First-principles data

At the DFT (PBEsol) level, Y<sub>2</sub>Ru<sub>2</sub>O<sub>7</sub> (yttrium ruthenate) in No. 227 (-0.5% uniaxial strain parallel to [001]) shows a calculated band gap E<sub>g</sub> of 0.00 eV.
According to HSE12, NaLiZnS<sub>2</sub> in No. 156 (-0.75% equibiaxial strain in (0001)) has a calculated band gap E<sub>g</sub> of 3.46 eV. When unstrained NaLiZnS2 (alloy, P-3m1) is measured, the band gap is 3.41 eV (UV-Vis transmission).